Within DFT-HSE06, hexagonal Cu3Ge (P63/mmc, hexagonal) (remark: doubtful: it includes the strain energy of another functional's geometry) is found to have a ΔHf of -0.02 eV per atom.

monoclinic CsGaSe2 (C2/c, monoclinic) was studied in optB86b-vdW (remark: doubtful: it includes the strain energy of another functional's geometry), where its ΔHf equals -1.00 eV per atom.

Within mBEEF, tetragonal Cs2BaCl2Br2 (I4/mmm, tetragonal) is found to have a ΔHf of -2.42 eV per atom.

cubic RuRh2In (Fm-3m, cubic) was studied in BLYP (remark: doubtful: it includes the strain energy of another functional's geometry), where its ΔHf equals 0.20 eV per atom.

trigonal Ta5ZrCN2 (P3m1, trigonal) was studied in DFT-r2SCAN, where its ΔHf equals -0.94 eV per atom.

monoclinic ScInN2 (C2/m, monoclinic) was studied in rVV10 (remark: doubtful: it includes the strain energy of another functional's geometry), where its ΔHf equals -0.83 eV per atom.

Within DFT (LDA), monoclinic Cd4Hg2S3TeSe2 (Cm, monoclinic) (remark: doubtful: it includes the strain energy of another functional's geometry) is found to have a ΔHf of -0.41 eV per atom.

As measured, TeBiBr (P3m1) has a formation enthalpy of -127.2 kJ/mol (298 K, from decomposition vapour pressure data). trigonal TeBiBr (P3m1, trigonal) was studied in HSE06+D3(BJ), where its ΔHf equals -0.60 eV per atom.

rhombohedral LaCuSeTe (R-3m, rhombohedral) was studied in DFT-r2SCAN, where its ΔHf equals -1.29 eV per atom.

Experiment gives PtAs2 (Pa-3) a formation enthalpy of -176 kJ/mol (give or take 0.051, at 298 K, from decomposition pressures by torsion effusion). Within DFT-r2SCAN, monoclinic PtAs2 (C2/c, monoclinic) is found to have a ΔHf of -0.44 eV per atom.

rhombohedral RbKBaSnI6 (R3, rhombohedral) was studied in AM05, where its ΔHf equals -1.34 eV per atom.

hexagonal SrPtP (P-6m2, hexagonal) was studied in RPA@r²SCAN, where its ΔHf equals -1.11 eV per atom.

trigonal Cu2In2Sn (P-3m1, trigonal) was studied in DFT-r2SCAN, where its ΔHf equals 0.09 eV per atom.

Within r²SCAN+SOC, HgSn2ZnTe4 (C2/m) (remark: doubtful: it includes the strain energy of another functional's geometry) is found to have a ΔHf of -0.20 eV per atom.

Within DFT-PBEsol, Be2CuInS4 (I-42m) is found to have a ΔHf of -0.77 eV per atom.

Within DFT-PBEsol, SnGe2 (P-3m1) is found to have a ΔHf of 0.04 eV per atom.

Within DFT-r2SCAN, trigonal HfZrVN3 (P3m1, trigonal) (remark: not the ground state; doubtful) is found to have a ΔHf of -1.62 eV per atom.

tetragonal Rb2GeF2Cl4 (I4/mmm, tetragonal) was studied in SevenNet-l3i5 (machine-learned potential), where its ΔHf equals -1.87 eV per atom.

Within DFT (LDA), tetragonal ZnAl2Se4 (P-42m, tetragonal) (remark: doubtful: it includes the strain energy of another functional's geometry) is found to have a ΔHf of -0.79 eV per atom.

tetragonal Cs2CaI4 (I4/mmm, tetragonal) was studied in DFT-r2SCAN, where its ΔHf equals -1.97 eV per atom.

monoclinic Fe3Pt6MnNi2 (C2/m, monoclinic) was studied in DFT-PBEsol (remark: not the ground state), where its ΔHf equals -0.19 eV per atom.

BaTaN2 (R-3m) was studied in DFT-PBEsol, where its ΔHf equals -1.05 eV per atom.

Within DFT-HSE06, monoclinic CdBr3 (C2, monoclinic) is found to have a ΔHf of -0.80 eV per atom.

tetragonal La5YAu4In2 (I4mm, tetragonal) was studied in DFT-r2SCAN, where its ΔHf equals -0.77 eV per atom.